When Zn$_{2}$Pt$_{3}$La (P6/mmm, No. 191) is calculated with SevenNet-0 (machine-learned potential), the volume is 18.5 A^3/atom. We ran r2SCAN+rVV10+SOC on CdGe2Cl6 (C2/m) and found that its volume is 25.1 A^3/atom. We ran MS-PBEl on ZnZr$_{5}$ (P4/mmm, No. 123) and found that its volume is 21.7 A^3/atom. We ran HSE06 hybrid DFT on Sr$_{6}$S$_{5}$Se (C2/m, No. 12) and found that its volume is 28.1 A^3/atom. When ScRhTe (F-43m) is calculated with rev-vdW-DF2, the volume is 21.1 A^3/atom. When AlZn$_{3}$Ni$_{4}$ (I4/mmm, No. 139) is calculated with SevenNet-l3i5 (machine-learned potential), the volume is 12.1 A^3/atom. We ran DFT-LDA on rutile TiO$_{2}$ and found that its volume is 10.1 A^3/atom. When TiO2 (P42/mnm) is measured, the volume is 10.38 Å³/atom (diffraction). When In$_{4}$LaCa (Imm2, No. 44) (uniaxially strained by -3% along [100]) is calculated with r2SCAN meta-GGA, the volume is 27.7 A^3/atom. We ran N12 on AlLi$_{2}$ (C2/m, No. 12) and found that its volume is 16.0 A^3/atom. We ran r2SCAN+D3(BJ) on PbLiSb (F$\bar{4}$3m, No. 216) and found that its volume is 31.1 A^3/atom. We ran GGA-PBEsol on HgCs$_{2}$GeSe$_{4}$ (I$\bar{4}$2m, No. 121) and found that its volume is 31.6 A^3/atom. We ran r2SCAN-L on Pd$_{2}$NiTi$_{3}$Ge$_{3}$ (Amm2, No. 38) and found that its volume is 15.1 A^3/atom. We ran r2SCAN+D3(BJ) on Zn$_{2}$HgCdS$_{4}$ (R3m, No. 160) (uniaxially strained by -1.5% along [11$\bar{2}$0]) and found that its volume is 22.0 A^3/atom. When Al$_{3}$GaBSb$_{5}$ (R3m, No. 160) is calculated with GGA-PBEsol, the volume is 26.8 A^3/atom. We ran GGA-PBEsol on Mo$_{2}$TiSb (P4$_{2}$/mmc, No. 131) and found that its volume is 16.2 A^3/atom. When Pb$_{2}$BaF$_{6}$ (Immm, No. 71) (at a pressure of 5 GPa) is calculated with PET-OMat-S (machine-learned potential), the volume is 17.6 A^3/atom. When MoVN$_{2}$ (P312, No. 149) is calculated with optB88-vdW, the volume is 9.4 A^3/atom. We ran GGA-PBEsol on Mn$_{2}$LaGeSi (I4mm, No. 107) and found that its volume is 16.9 A^3/atom. When TiNiGe (Pnma) (-0.75% biaxial strain in the (001) plane) is calculated with GGA-PBEsol, the volume is 13.4 A^3/atom. When ZnSe (P6$_{3}$/mmc, No. 194) is calculated with PET-OMAD-S (machine-learned potential), the volume is 18.5 A^3/atom. Measurements on ZnSe (F-43m) find a volume of 22.76 Å³/atom (diffraction). We ran PET-MAD-S 1.6 (machine-learned potential) on WO$_{2}$ (Fm$\bar{3}$m, No. 225) (at a pressure of 15 GPa) and found that its volume is 9.2 A^3/atom. In the lab, WO2 (P21/c) at ambient pressure shows a volume of 11.09 Å³/atom (diffraction). We ran HSE06 hybrid DFT on Al$_{3}$Rh$_{2}$IrRu$_{3}$Ti$_{3}$ (Imm2, No. 44) and found that its volume is 13.7 A^3/atom. When Mg$_{3}$Ni$_{2}$Rh (P4/mmm, No. 123) is calculated with optB88-vdW, the volume is 14.4 A^3/atom. We ran MS-B86bl on Ti2ZnGa (P4/mmm) and found that its volume is 15.5 A^3/atom. When Mg$_{4}$Hg$_{2}$SeTe$_{5}$ (P3m1, No. 156) (uniaxially strained by +0.8% along [11$\bar{2}$0]) is calculated with r2SCAN meta-GGA, the volume is 33.4 A^3/atom. We ran HSE06 hybrid DFT on Ta$_{2}$ZrN (P4/nmm, No. 129) and found that its volume is 15.3 A^3/atom. When SnZrBa$_{2}$O$_{6}$ (R$\bar{3}$, No. 148) is calculated with r2SCAN meta-GGA, the volume is 14.5 A^3/atom. When TaNO (I4$_{1}$md, No. 109) (+0.75% isotropic strain within the (001) plane) is calculated with r2SCAN meta-GGA, the volume is 13.1 A^3/atom. Measurements on unstrained TaNO (P21/c) find a volume of 10.66 Å³/atom (diffraction). We ran r2SCAN meta-GGA on ZnRhCuTa (I$\bar{4}$m2, No. 119) and found that its volume is 14.2 A^3/atom. We ran r2SCAN+D3(BJ) on K$_{2}$SO$_{3}$ (P$\bar{3}$m1, No. 164) and found that its volume is 17.3 A^3/atom. We ran GGA-PBEsol on AlLa$_{3}$O (Pm$\bar{3}$m, No. 221) and found that its volume is 24.5 A^3/atom. When Pt2Mo-type VNi2 (Immm) is calculated with vdW-DF-cx, the volume is 11.1 A^3/atom. Experimentally, it has a volume of 11.57 Å³/atom (diffraction).